Computed values

At the DFT-r2SCAN level, Sr(AsF₆)₂ (strontium hexafluoroarsenate) (I4̄2d, no. 122) shows an electronic permittivity of 1.76, a refractive index of 1.33, a birefringence of 0.017, a reflectance below the gap of 0.020, an electronic polarisability of 12.6 Å³ per formula unit and a highest polar longitudinal frequency of 765 cm-1.
According to DFT-HSE06, KOsF6 (R-3) has an electronic permittivity of 2.25, a refractive index of 1.50, a birefringence of 0.023, a reflectance below the gap of 0.040 and an electronic polarisability of 8.24 Å³ per formula unit.
According to DFT-r2SCAN, BaS₄O₁₃ (C2/c, no. 15) has an electronic permittivity of 2.43, an ionic permittivity of 3.95, a refractive index of 1.56, a birefringence of 0.045, a reflectance below the gap of 0.048 and an electronic polarisability of 20.3 Å³ per formula unit.
According to DFT-HSE06, SnBa₂O₂Se₂ (I4/mmm, no. 139) has an electronic permittivity of 5.57, a refractive index of 2.36, a birefringence of 0.187, a reflectance below the gap of 0.164 and an electronic polarisability of 22.8 Å³ per formula unit.
According to DFT-HSE06, RuSrBa₂O₆ (I4/m, no. 87) has an electronic permittivity of 4.91, a refractive index of 2.21, a birefringence of 0.046, a reflectance below the gap of 0.143 and an electronic polarisability of 20.9 Å³ per formula unit.
According to DFT-HSE06, K2Cd(SeO3)2 (R-3m) has an electronic permittivity of 2.91, a refractive index of 1.71, a birefringence of 0.171, a reflectance below the gap of 0.068 and an electronic polarisability of 16.5 Å³ per formula unit.
According to DFT-r2SCAN, WLuO₄Cl (P1̄, no. 2) has an electronic permittivity of 3.46, an ionic permittivity of 4.95, a refractive index of 1.86, a birefringence of 0.065, a reflectance below the gap of 0.090 and an electronic polarisability of 12.7 Å³ per formula unit.
At the DFT-HSE06 level, AlYBa₂S₅ (Cmc2₁, no. 36) shows an electronic permittivity of 4.72, a refractive index of 2.17, a birefringence of 0.072, a reflectance below the gap of 0.136 and an electronic polarisability of 30.9 Å³ per formula unit.
At the DFT-r2SCAN level, orthorhombic TiSm₂O₅ shows an electronic permittivity of 4.20, an ionic permittivity of 11.5, a refractive index of 2.05, a birefringence of 0.039, a reflectance below the gap of 0.119 and an electronic polarisability of 14.0 Å³ per formula unit.
At the r2SCAN and r2SCAN+rVV10 level, MgAl2H8 (P-3m1) (remark: has imaginary modes) shows an electronic permittivity of 2.90, a refractive index of 1.70, a birefringence of 0.035, a reflectance below the gap of 0.068, an electronic polarisability of 12.4 Å³ per formula unit and a highest polar longitudinal frequency of 2104 cm-1.
At the DFT-r2SCAN level, Ga₃Cs (I4̄m2, no. 119) shows an electronic permittivity of 28.1, an ionic permittivity of 3.15, a refractive index of 5.30, a birefringence of 0.982, a reflectance below the gap of 0.466 and an electronic polarisability of 22.4 Å³ per formula unit.
According to DFT-HSE06, La₂O₄ (C2/m, no. 12) has an electronic permittivity of 3.88, a refractive index of 1.97, a birefringence of 0.103, a reflectance below the gap of 0.107 and an electronic polarisability of 10.7 Å³ per formula unit.
According to r2SCAN and r2SCAN+rVV10, ZnGeSe₂ (P3m1, no. 156) has an electronic permittivity of 10.6, an ionic permittivity of 13.0, a refractive index of 3.26, a birefringence of 0.239, a reflectance below the gap of 0.281 and an electronic polarisability of 16.8 Å³ per formula unit.
According to r2SCAN and HSE06, MnKP (P4/nmm, no. 129) has an electronic permittivity of 6.35, an ionic permittivity of 3.27, a refractive index of 2.52, a birefringence of 0.426, a reflectance below the gap of 0.186 and an electronic polarisability of 10.4 Å³ per formula unit.
According to DFT-HSE06, La₃Si₆N₁₁ (P4bm, no. 100) has an electronic permittivity of 4.86, a refractive index of 2.20, a birefringence of 0.066, a reflectance below the gap of 0.141 and an electronic polarisability of 33.9 Å³ per formula unit.
According to DFT-r2SCAN, GaZn₃NdBaO₇ (P6₃mc, no. 186) (remark: has imaginary modes) has an electronic permittivity of 3.81, a refractive index of 1.95, a birefringence of 0.006, a reflectance below the gap of 0.104, an electronic polarisability of 21.7 Å³ per formula unit and a highest polar longitudinal frequency of 692 cm-1.
At the DFT-r2SCAN level, Ca2ZrF8 (I-42m) (remark: has imaginary modes) shows an electronic permittivity of 2.28, an ionic permittivity of 10.0, a refractive index of 1.51, a birefringence of 0.011, a reflectance below the gap of 0.041 and an electronic polarisability of 10.8 Å³ per formula unit.
At the DFT-HSE06 level, MgBi₂Te₄ (R3̄m, no. 166) shows an electronic permittivity of 15.6, a refractive index of 3.95, a birefringence of 0.536, a reflectance below the gap of 0.355 and an electronic polarisability of 45.2 Å³ per formula unit.
According to DFT-r2SCAN, SnZnCa₂O₅ (Cmc2₁, no. 36) has an electronic permittivity of 3.85, an ionic permittivity of 8.67, a refractive index of 1.96, a birefringence of 0.071, a reflectance below the gap of 0.105 and an electronic polarisability of 13.2 Å³ per formula unit.
At the r2SCAN and r2SCAN+rVV10 level, C₁₂H₁₂Br₂CdN₂O₂ (P1̄, no. 2) shows an electronic permittivity of 3.34, an ionic permittivity of 1.47, a refractive index of 1.83, a birefringence of 0.334, a reflectance below the gap of 0.086 and an electronic polarisability of 32.8 Å³ per formula unit.
Experimentally, TeO2 (alpha, tetragonal paratellurite, P41212) has an electronic permittivity of 5.38 (single crystal, along c, 300 K, FT-IR reflectance). Experimentally, TeO2 (phase not stated) has a refractive index of 2.35 (visible). Experimentally, TeO2 (tellurite, Pbca) has a size of the birefringence of 0.35 (single crystal, at 671 nm). According to DFT-HSE06, TeO₂ (tellurium(IV) oxide) (C2/c, no. 15) has an electronic permittivity of 4.28, a refractive index of 2.07, a birefringence of 0.384, a reflectance below the gap of 0.121 and an electronic polarisability of 5.73 Å³ per formula unit.
At the DFT-HSE06 level, CrLaOS₂ (Pnma, no. 62) shows an electronic permittivity of 7.06, a refractive index of 2.66, a birefringence of 0.324, a reflectance below the gap of 0.205 and an electronic polarisability of 14.1 Å³ per formula unit.
According to DFT-HSE06, PdZnBi₂O₆ (R3, no. 146) has an electronic permittivity of 7.07, a refractive index of 2.66, a birefringence of 0.092, a reflectance below the gap of 0.206 and an electronic polarisability of 20.2 Å³ per formula unit.
According to r2SCAN+rVV10 and HSE06, BaO₂F₃ (P1̄, no. 2) has an electronic permittivity of 2.64, an ionic permittivity of 5.48, a refractive index of 1.62, a birefringence of 0.461, a reflectance below the gap of 0.057 and an electronic polarisability of 8.42 Å³ per formula unit.